1. Sc$_2$AlGaO$_6$ in R3: PET-OMat-S (machine-learned potential) C$_{44}$ 90.15 GPa, Poisson's ratio (Hill) 0.301, polycrystalline P-wave velocity 8.304 km s⁻¹, polycrystalline shear wave velocity 4.427 km s⁻¹, Debye temperature derived from elastic moduli 669.3 K
2. lead-tin yellow type I (Pb$_2$SnO$_4$) in P4$_2$/mbc, +2.4% equibiaxial strain in (100): DFT-PBE atomic volume 18.6 Å^3/atom
3. GdGa$_2$AlO$_6$ in Cm: MACE-MPA-0 (machine-learned potential) Voigt–Reuss–Hill shear modulus 51.24 GPa, aggregate Young's modulus Y (VRH) 135.7 GPa, Poisson's ratio (Hill) 0.324, polycrystalline P-wave velocity 5.889 km s⁻¹, polycrystalline shear wave velocity 3.005 km s⁻¹, Debye temperature derived from elastic moduli 434.5 K
4. Hf$_2$TiS$_6$ in P$\bar{3}$m1, +1.6% equibiaxial strain in (0001): PBE+D3(BJ) (remark: doubtful: the gap is so narrow that the bands may be inverted) hole eff. mass (directional harmonic avg.) 0.605 m_e
5. Zr3NbN4 in Cmmm: PET-MAD-S 1.6 (machine-learned potential) lowest zone-center optical phonon frequency (negative if imaginary) -76.70 cm⁻¹
6. GaAl$_2$N$_3$ in Immm, ε_[100] = +1.6%, uniaxial: CHGNet 0.3.0+D3(BJ) (machine-learned potential) total energy per atom referenced to zero strain 1.859 meV per atom, σ (uniaxial, tension positive) 4.109 GPa
7. Ge15Si in Pm, -3% uniaxial strain along [010]: DFT-PBEsol longest center-to-vertex distance in the Si coordination polyhedron 2.428 Å, mean transverse strain ε$_{trans}$ 0.632 %
8. MoCo$_2$B$_4$ in Immm, +1.5% equibiaxial strain in (010): DFT-r2SCAN DOS within ~0.2 eV of E$_F$ 0.254 states/eV per atom
9. CdF2 in P42/mnm: SevenNet-l3i5 (machine-learned potential) atomic volume 16.1 Å^3/atom; vs experimental value: CdF2 (Fm-3m): volume = 13.03 Å³/atom (diffraction)
10. TaV$_2$MoO$_6$ in R3, uniaxial strain ∥ [0001]: +1%, transverse dimensions constant: DFT-PBE DOS within ~0.2 eV of E$_F$ 0.449 states/eV per atom, spin polarisation near the Fermi level 75.19 %, largest local magnetic moment (spin contribution) 1.484 μ_B, total energy per atom referenced to zero strain 1.100 meV per atom, σ (uniaxial, tension positive) 3.802 GPa
11. Ce3Al in Pm-3m: PET-OMat-S (machine-learned potential) atomic volume 25.9 Å^3/atom; vs experimental value: Ce3Al (P63/mmc): volume = 29.27 Å³/atom (diffraction)
12. TiGe$_2$ in I4/mmm: optB88-vdW atomic volume 17.1 Å^3/atom; vs experimental value: TiGe2 (Fddd): volume = 15.97 Å³/atom (diffraction)
13. CoNiCu$_2$ in Pmm2, ε_[001] = +1%, uniaxial: DFT-PBE DOS within ~0.2 eV of E$_F$ 0.992 states/eV per atom, ⟨v$_F$⟩ 2.602 10⁵ m/s, spin polarisation near the Fermi level -61.12 %, largest local magnetic moment (spin contribution) 1.669 μ_B, total energy per atom referenced to zero strain 0.636 meV per atom, σ (uniaxial, tension positive) 2.134 GPa
14. 1T-TiSe$_2$: DFT (LDA) bulk elastic modulus 52 GPa
15. B2 WMo, ε_[111] = -4.5%, uniaxial: DFT-PBE atomic volume 15.7 Å^3/atom
16. HgZnSeTe in R3m: SevenNet-l3i5+D3(BJ) (machine-learned potential) atomic volume 28.7 Å^3/atom
17. K$_2$PdC$_2$ in P$\bar{3}$m1, uniaxial strain ∥ [0001]: +2.4%, transverse dimensions constant: DFT-PBE (remark: without LO-TO splitting) highest phonon wavenumber at q = 0 (without LO–TO splitting) 1784 cm⁻¹; vs experimental value: unstrained K2PdC2 (P-3m1): highest zone-centre phonon = 1850 cm⁻¹ (powder, Raman)
18. TiSi2O6 in C222: DFT (LDA) calculated E$_g$^dir 4.027 eV
19. Hf$_2$GeSiO$_8$ in Cmmm: DFT-PBEsol lattice parameter a 6.414 Å, unit-cell edge length b 6.555 Å, unit-cell parameter c 5.994 Å, density ρ 7.719 g/cm3, avg. NN distance r$_{NN}$ 1.871 Å
20. MgSiO$_3$ in Imm2: DFT-PBEsol average electron effective mass 0.37 m_e
21. L12 Fe$_3$Ni in Pm$\bar{3}$m: DFT-r2SCAN magnetization M 2.28 Bohr magnetons per atom
22. PtPdGe$_2$ in Pmc2$_1$, ε_[001] = +2%, uniaxial: DFT-PBE DOS within ~0.2 eV of E$_F$ 0.269 states/eV per atom
23. K2OsCl5Br in I4mm, +1.5% biaxial strain in the (001) plane: DFT-PBE lattice parameter a 7.209 Å, unit-cell parameter c 9.993 Å, density ρ 3.361 g/cm3, avg. NN distance r$_{NN}$ 2.640 Å, distance from chlorine to the closest atom in its first coordination shell 2.352 Å, longest center-to-vertex distance in the Cl coordination polyhedron 2.357 Å
24. BiPd in P6$_3$/mmc, ε_[1$\bar{1}$00] = +1.6%, uniaxial: CHGNet 0.3.0 (machine-learned potential) atomic volume 23.2 Å^3/atom; vs experimental value: unstrained BiPd (P63/mmc): volume = 22.04 Å³/atom (diffraction)